Calculated properties

Experiment gives unstrained Sc2S3 (Fddd) a band gap of 2.8 eV.
Task: estimate the DFT-HSE06 result for Sc2S3 (Fddd) (+1.6% uniaxial strain along [001], other dimensions held).
Answer: calculated band gap 2.0 eV

Q: What does DFT-HSE06 give for Sr3CoZnO6 (R-3c) (spins alternating (0001) planes)?
A: The largest spin moment on one atom is 1.057 μB.

As measured, Ne (solid, Fm-3m) has a band gap of 21.5 eV (4.2 K, exciton absorption series limit).
Q: What does HSE06+D3 give for Ne (Im-3m)?
A: The calculated band gap is 14.6 eV.

Experimentally, C18H12 (C2/c) at ambient pressure has an optical gap of 3.3 eV (20 K, transmission EELS).
Task: estimate the HISS result for C18H12 (C2/c) (at 1.5 gigapascals).
Answer: calculated smallest direct gap 3.333 eV and hole mass (harmonic mean over directions) 1.538 m_e